Relaxed structures from a DFT study of Ni on Ga's site in GaSb (F-43m)

They can include metastable forms and reference structures, such as a clean host or a free molecule. Learned potentials proposed many of the starting structures, and made any amorphous part.

A periodic cell (Ga26NiSb27, charge -1, net moment 2 μB), relaxed in DD-RSH-CAM:
54
Lattice="9.157 0 -9.157 0 9.157 -9.157 9.157 9.157 0" pbc="T T T"
Ga 12.21 12.19 -18.276
Ga 15.279 15.286 -18.278
Sb 10.712 10.671 -16.758
Sb 13.74 13.742 -16.799
Sb 16.819 16.832 -16.83
Ga 9.196 12.191 -15.259
Ga 15.258 12.216 -15.257
Ga 12.215 15.253 -15.256
Ga 18.272 15.29 -15.284
Ga 15.279 18.28 -15.28
Ga 12.224 9.164 -15.247
Sb 10.683 7.625 -13.745
Sb 7.628 10.683 -13.747
Sb 13.736 10.681 -13.734
Sb 10.672 13.743 -13.73
Sb 16.8 13.741 -13.738
Sb 13.736 16.796 -13.735
Ga 12.194 6.096 -12.196
Ga 9.159 9.155 -12.216
Ga 15.25 9.166 -12.219
Ga 6.115 12.209 -12.2
Ga 12.213 12.216 -12.211
Ga 18.272 12.182 -12.201
Ga 9.195 15.286 -12.19
Ga 15.258 15.253 -12.212
Ga 12.192 18.28 -12.19
Sb 10.678 4.541 -10.68
Sb 7.634 7.628 -10.68
Sb 13.74 7.625 -10.686
Sb 16.773 10.648 -10.696
Sb 4.569 10.683 -10.686
Sb 10.682 10.689 -10.683
Sb 13.732 13.74 -10.669
Sb 7.63 13.763 -10.684
Sb 10.644 16.831 -10.649
Ga 9.158 6.079 -9.155
Ga 6.099 9.155 -9.154
Ga 12.215 9.154 -9.158
Ga 9.157 12.226 -9.156
Ga 15.269 12.182 -9.196
Ga 12.188 15.289 -9.195
Ni 9.171 0.082 -9.144
Sb 7.634 4.542 -7.634
Sb 4.572 7.624 -7.629
Sb 10.68 7.626 -7.632
Sb 7.631 10.689 -7.63
Sb 13.744 10.685 -7.628
Sb 10.682 13.764 -7.63
Ga 6.119 6.096 -6.117
Ga 9.155 9.154 -6.096
Ga 12.2 12.211 -6.111
Sb 4.579 4.582 -4.577
Sb 7.628 7.625 -4.57
Sb 10.684 10.684 -4.566

A periodic cell (Ga26NiSb27, charge -2, net moment 1 μB), relaxed in r2SCAN+rVV10 with forces of up to 0.11 eV/Å left:
54
Lattice="9.157 0 -9.157 0 9.157 -9.157 9.157 9.157 0" pbc="T T T"
Ga 12.164 12.169 -18.248
Ga 15.303 15.295 -18.247
Sb 10.573 10.574 -16.892
Sb 16.919 16.877 -16.912
Sb 13.732 13.728 -16.804
Ga 12.161 9.224 -15.308
Ga 9.222 12.172 -15.303
Ga 12.217 15.241 -15.254
Ga 18.254 15.292 -15.298
Ga 15.318 18.264 -15.315
Ga 15.238 12.206 -15.24
Sb 10.685 7.629 -13.771
Sb 7.634 10.691 -13.759
Sb 13.732 10.639 -13.738
Sb 10.668 13.729 -13.737
Sb 16.797 13.732 -13.737
Sb 13.733 16.805 -13.736
Ga 12.204 6.126 -12.194
Ga 9.164 9.152 -12.229
Ga 15.308 9.227 -12.163
Ga 6.119 12.213 -12.196
Ga 12.23 12.206 -12.232
Ga 18.251 12.18 -12.169
Ga 15.254 15.246 -12.216
Ga 9.224 15.294 -12.167
Ga 12.155 18.265 -12.151
Sb 10.686 4.556 -10.684
Sb 7.629 7.631 -10.685
Sb 13.773 7.635 -10.68
Sb 4.556 10.692 -10.678
Sb 10.688 10.687 -10.69
Sb 13.734 13.732 -10.672
Sb 7.638 13.768 -10.675
Sb 16.891 10.586 -10.585
Sb 10.555 16.879 -10.552
Ni 9.149 0.04 -9.16
Ga 9.157 6.084 -9.156
Ga 12.228 9.154 -9.16
Ga 9.16 12.221 -9.154
Ga 15.303 12.177 -9.22
Ga 12.171 15.295 -9.216
Ga 6.086 9.152 -9.149
Sb 7.628 4.555 -7.627
Sb 4.545 7.629 -7.626
Sb 10.684 7.629 -7.629
Sb 7.624 10.688 -7.626
Sb 13.761 10.691 -7.634
Sb 10.682 13.766 -7.631
Ga 6.121 6.127 -6.108
Ga 9.153 9.155 -6.086
Ga 12.201 12.208 -6.111
Sb 4.579 4.589 -4.578
Sb 10.678 10.691 -4.551
Sb 7.636 7.636 -4.539
